We ran GGA-PBE on Li₄Mg₂PbSn (R-3m, rhombohedral) (uniaxial strain ∥ [0001]: +1.5%) and found that its calculated band gap is 0.00 eV.
When HgZnS₂ (P3m1, trigonal) is calculated with r²SCANh, the calculated band gap is 1.47 eV.
When PbAl₂ZrO₆ (P4/mmm, tetragonal) is calculated with LDA, the calculated band gap is 1.83 eV.
When In₂ClBr (R-3m, rhombohedral) is calculated with WC, the calculated band gap is 0.99 eV.
We ran HSE06@PBE on SnSiO₄ (P2₁, monoclinic) and found that its calculated band gap is 4.20 eV.
In experiments on Cd0.5Zn0.5S0.5Se0.5 (wurtzite, P63mc), the band gap is 2.43 eV (film, 300 K, optical transmission). When CdZnSSe (R3m) is calculated with WC, the calculated band gap is 1.03 eV.
When TaVNb2O10 (P1) (-1.5% biaxial strain in the (010) plane) is calculated with r²SCAN, the calculated band gap is 1.86 eV.
Measurements on ZrSiO4 (amorphous) find a band gap of 6.0 eV. When ZrSiO₄ (F-43m, cubic) is calculated with PW91, the calculated band gap is 5.17 eV.
As measured, CuInSe2 (tetragonal, I-42d) at ambient pressure has a band gap of 1.01 eV (direct). When alpha-CuInSe₂ (external pressure of 1 GPa) is calculated with GGA-PBE, the calculated band gap is 0.00 eV.
We ran GGA-PBE on LiCo2O4 (P2/m) (-0.75% uniaxial strain along [010]) and found that its calculated band gap is 0.00 eV.
When Ni₈GeSi₇ (Pm, monoclinic) ((100) biaxial strain, ε = +3%) is calculated with LDA, the calculated band gap is 0.00 eV.
We ran MS2 on SrBeTiPb₂ (P4/nmm, tetragonal) ((001) biaxial strain, ε = +0.75%) and found that its calculated band gap is 0.00 eV.
When Ag2CdHgAs2S6 (P1) is calculated with HSE06@PBE, the calculated band gap is 2.21 eV.
When InGaS₂ (P6₃mc, hexagonal) is calculated with HSE06@PBE, the calculated band gap is 1.78 eV.
When BN (P63/mmc) is measured, the band gap is 6.4 eV (hexagonal, approximate). We ran rev-vdW-DF2 on h-BN (P63/mmc) and found that its calculated band gap is 3.49 eV.
When Al₈Te₄Se₃S (P3m1, trigonal) is calculated with HSE06@PBE, the calculated band gap is 1.58 eV.